Sn5S4Se (No. 139) was studied in PET-OMat-S (machine-learned potential) (remark: without LO-TO splitting), where its highest-frequency Γ mode without LO–TO splitting equals 206 cm^-1.

A sheet of GaS (gallium(II) sulfide) (on the lattice of GaSe) was studied in DFT (LDA) (remark: without LO-TO splitting), where its highest-frequency Γ mode without LO–TO splitting equals 339 cm^-1.

Within DFT-PBEsol, LiAsO3 (lithium metaarsenate) (No. 167) (remark: without LO-TO splitting) is found to have a highest-frequency Γ mode without LO–TO splitting of 881 cm^-1.

Within MACE-MPA-0 (machine-learned potential), MgLu2Ga (No. 225) (remark: without LO-TO splitting) is found to have a highest-frequency Γ mode without LO–TO splitting of 199 cm^-1.

InGaAl2O6 (No. 146) (at 7.5 GPa) was studied in DFT-PBEsol (remark: without LO-TO splitting), where its highest-frequency Γ mode without LO–TO splitting equals 718 cm^-1.

Within DFT-PBEsol, MgZnTe2 (No. 156) (remark: without LO-TO splitting) is found to have a highest-frequency Γ mode without LO–TO splitting of 263 cm^-1.

Within MACE-MPA-0 (machine-learned potential), Ga3PAs2 (No. 8) (+2% uniaxial strain along [010], other dimensions held) (remark: without LO-TO splitting) is found to have a highest-frequency Γ mode without LO–TO splitting of 324 cm^-1.

InAlO3 (No. 12) was studied in MACE-MPA-0 (machine-learned potential) (remark: without LO-TO splitting), where its highest-frequency Γ mode without LO–TO splitting equals 741 cm^-1.

delta1-molybdenum mononitride (-2% uniaxial strain along [1-100]) was studied in DFT-r2SCAN (remark: without LO-TO splitting), where its highest-frequency Γ mode without LO–TO splitting equals 508 cm^-1.

ThCu2Pb2 (P4/nmm) was studied in DFT-PBEsol (remark: without LO-TO splitting), where its highest-frequency Γ mode without LO–TO splitting equals 219 cm^-1.

Within rev-vdW-DF2, WMoSTe3 (No. 156) (+2% biaxial strain in the (0001) plane, other dimensions held) (remark: doubtful: the k-mesh, or the interpolation on it, may be too coarse; without LO-TO splitting) is found to have a highest-frequency Γ mode without LO–TO splitting of 374 cm^-1.

Within SevenNet-l3i5 (machine-learned potential), AlNbO4 (aluminum niobate) (No. 119) (remark: without LO-TO splitting) is found to have a highest-frequency Γ mode without LO–TO splitting of 646 cm^-1.

Al2CS (R3m) was studied in DFT-PBEsol (remark: without LO-TO splitting), where its highest-frequency Γ mode without LO–TO splitting equals 730 cm^-1.

cubic lanthanum oxide (No. 206) was studied in DFT-r2SCAN (remark: without LO-TO splitting), where its highest-frequency Γ mode without LO–TO splitting equals 512 cm^-1. As measured, La2O3 (P-3m1) has a highest zone-centre phonon of 408 cm⁻¹ (single crystal, Raman spectroscopy).

Within SevenNet-0 (machine-learned potential), HfTa2Nb4N7 (C2/m) (remark: without LO-TO splitting) is found to have a highest-frequency Γ mode without LO–TO splitting of 593 cm^-1.

A sheet of WMoSe4 (+2% biaxial strain in its plane) was studied in MACE-MPA-0 (machine-learned potential) (remark: without LO-TO splitting), where its highest-frequency Γ mode without LO–TO splitting equals 310 cm^-1.

A sheet of MgZnPI (+1% uniaxial strain in its plane, at right angles to a shortest lattice vector) was studied in DFT (LDA) (remark: without LO-TO splitting), where its highest-frequency Γ mode without LO–TO splitting equals 436 cm^-1.

Si2GeSn (No. 115) (-2% biaxial strain in the (001) plane) was studied in GFN1-xTB (tight binding) (remark: without LO-TO splitting), where its highest-frequency Γ mode without LO–TO splitting equals 355 cm^-1.

HgZn2SeTe2 (No. 119) was studied in PET-OMat-S (machine-learned potential) (remark: without LO-TO splitting), where its highest-frequency Γ mode without LO–TO splitting equals 180 cm^-1.

Within DFT-PBE, cubic cesium antimonide (remark: without LO-TO splitting) is found to have a highest-frequency Γ mode without LO–TO splitting of 65 cm^-1.

AuGa3 (No. 223) was studied in PET-OMat-S (machine-learned potential) (remark: without LO-TO splitting), where its highest-frequency Γ mode without LO–TO splitting equals 207 cm^-1.

WC-type niobium nitride (-2.4% biaxial strain in the (10-10) plane, other dimensions held) was studied in PET-OMat-S (machine-learned potential) (remark: without LO-TO splitting), where its highest-frequency Γ mode without LO–TO splitting equals 598 cm^-1.

Within rev-vdW-DF2, NbWMo2S8 (No. 25) (remark: without LO-TO splitting) is found to have a highest-frequency Γ mode without LO–TO splitting of 438 cm^-1.

ThPd4Al8 (No. 139) was studied in PET-OMat-S (machine-learned potential) (remark: without LO-TO splitting), where its highest-frequency Γ mode without LO–TO splitting equals 375 cm^-1.